Q: What does DFT (PBE) give for ordered Ge₂.₅Si₁.₅C (R3m, #160)?
A: The density of states within about 0.2 eV of the Fermi level is 0.124 states/eV per atom.

Q: What does r2SCAN meta-GGA give for rock-salt TaC (Fm3̄m, #225) (remark: without LO-TO splitting)?
A: The highest zone-center phonon frequency is 534 cm⁻¹.

Q: What does PBE+D3(BJ) give for SnPt₃Se₈ (C2/m, #12)?
A: The shortest distance from Se to its first shell of neighbours is 2.526 Å and the longest distance from Se to its first shell of neighbours is 2.714 Å.

Q: What does DFT (PBE) give for ordered Ge₀.₅Si₀.₅S₂ (I4̄, #82) (uniaxial strain ε = +3% along [001])?
A: The lowest optical phonon at the zone centre (negative if imaginary) is 99.20 cm⁻¹.

Task: estimate the DFT (PBEsol) result for BaPbHfZrO6 (Pmmm) (-2% uniaxial strain along [010]) (remark: doubtful).
Answer: hole mass (harmonic mean over directions) 0.543 m_e

Q: What does DFT (PBEsol) give for GdB₁₂ (Fm3̄m, #225) (uniaxial strain ε = +2% along [110])?
A: The volume is 8 Å³ per atom.

Task: estimate the DFT (PBE) result for ordered LiCl₀.₇₅Br₀.₂₅ (Cmmm, #65).
Answer: bulk modulus 32 GPa

Task: estimate the PET-OMat-S (machine-learned potential) result for Ag₃Zn₃Pb₂ (Pmm2, #25) (remark: without LO-TO splitting).
Answer: highest zone-center phonon frequency 161 cm⁻¹

Q: What does AM05 give for layered perovskite LiLaNb₂O₇ (I4̄m2, #119)?
A: The computed band gap is 1.5 eV.

Experiment gives LiNbO3 (R3c) an optical gap of 3.8 eV (optical absorption).
Task: estimate the DFT (PBE) result for ilmenite-type LiNbO₃ (R3̄, #148).
Answer: computed band gap 3.9 eV

Task: estimate the DFT (PBE) result for Ta3NbV2N6 (P321) (+0.8% biaxial strain in the (0001) plane).
Answer: volume 11 Å³ per atom

Task: estimate the r2SCAN meta-GGA result for Cd₅HgSe₃Te₃ (Cm, #8).
Answer: volume 32 Å³ per atom

Q: What does DFT (PBE) give for ZnHgS2 (P4/mmm)?
A: The volume is 19 Å³ per atom.

Q: What does MACE-MPA-0 (machine-learned potential) give for SnSi2 (I-4m2) (on the lattice of GeSi2)?
A: The elastic constant C44 is 20.43 GPa, the Poisson's ratio (Hill average) is 0.444, the longitudinal speed of sound in a polycrystal is 6.073 km/s, the transverse speed of sound in a polycrystal is 1.931 km/s and the elastic Debye temperature is 236.2 K.

Q: What does r2SCAN meta-GGA give for LiAuSe2 (C2/c)?
A: The computed band gap is 0.0 eV.

Q: What does DFT (PBE) give for Ag₅AuSn₂ (Pmm2, #25)?
A: The density of states within about 0.2 eV of the Fermi level is 0.297 states/eV per atom.

Task: estimate the PBE+D3(BJ) result for ordered WS₀.₂₅Se₁.₇₅ (P3m1, #156) ((0001) in-plane biaxial strain of +1.2%).
Answer: volume 20 Å³ per atom

Task: estimate the HSE06+D3(BJ) result for InBP₂ (P4̄m2, #115).
Answer: computed smallest direct gap 1.161 eV

Q: What does PET-OMat-S (machine-learned potential) give for TaW (P4/mmm, #123)?
A: The volume is 17 Å³ per atom.

Task: estimate the MS2 result for CaTiB₄C₄ (P4/m, #83) (remark: doubtful: it includes the strain energy of another functional's geometry).
Answer: formation energy -0.2 eV per atom

Q: What does vdW-DF-C09 give for ordered PtSe₁.₅Te₀.₅ (P3m1, #156) ((0001) in-plane biaxial strain of -0.8%)?
A: The density of states within about 0.2 eV of the Fermi level is 0.561 states/eV per atom, the energy relative to the unstrained cell is 1.124 meV/atom and the mean in-plane stress, positive in tension is -1.098 GPa.

Q: What does DFT (PBEsol) give for Ba₂FeTaO₆ (P4/mmm, #123) ((001) in-plane biaxial strain of +3%) (remark: not the ground state)?
A: The density of states within about 0.2 eV of the Fermi level is 0.229 states/eV per atom, the spin polarisation near the Fermi level is -49.98 % and the largest spin moment on one atom is 3.644 μB.

Q: What does r2SCAN meta-GGA give for BaCrSb₂ (I4/mmm, #139)?
A: The density of states within about 0.2 eV of the Fermi level is 0.670 states/eV per atom and the largest spin moment on one atom is 3.741 μB.

Experiment gives In0.5Ga1.5O3 (alloy, monoclinic beta-Ga2O3 type (dominant), C2/m) a band gap of 4.55 eV (film).
Task: estimate the rSCAN result for ordered In₀.₅Ga₁.₅O₃ (Cm, #8).
Answer: computed smallest direct gap 2.438 eV

Task: estimate the DFT-LDA result for YMg₂ (P6₃/mmc, #194) (remark: without LO-TO splitting).
Answer: highest zone-center phonon frequency 332 cm⁻¹

Task: estimate the DFT (PBEsol) result for Sn₃S₂Se (P3̄m1, #164) (at the lattice parameters of Pb₃S₂Se).
Answer: shear modulus (Hill average) 28.53 GPa, Young's modulus (Hill average) 69.71 GPa, elastic constant C11 77.76 GPa, elastic constant C12 20.19 GPa, elastic constant C13 27.89 GPa and elastic constant C33 68.34 GPa

Task: estimate the DFT-LDA result for PbCdTe₂ (R3m, #160).
Answer: hole mass (harmonic mean over directions) 0.344 m_e

Q: What does DFT (PBE) give for Pb₂BiNbO₆ (Amm2, #38)?
A: The formation energy is -1.7 eV per atom.

Task: estimate the SevenNet-l3i5 (machine-learned potential) result for Al₃As₂Sb (Cm, #8) (remark: without LO-TO splitting).
Answer: highest zone-center phonon frequency 339 cm⁻¹

Task: estimate the DFT-LDA result for ordered GaP₀.₅As₀.₅ (Pm, #6).
Answer: hole mass (harmonic mean over directions) 0.149 m_e

Q: What does rev-vdW-DF2 give for ordered PtGe₀.₁₂₅Si₀.₈₇₅ (Pm, #6)?
A: The density of states within about 0.4 eV of the Fermi level is 0.256 states/eV per atom.

Q: What does DFT (PBEsol) give for Pt₅PdGe₂Si (Amm2, #38) ((001) in-plane biaxial strain of +0.8%)?
A: The volume is 15 Å³ per atom.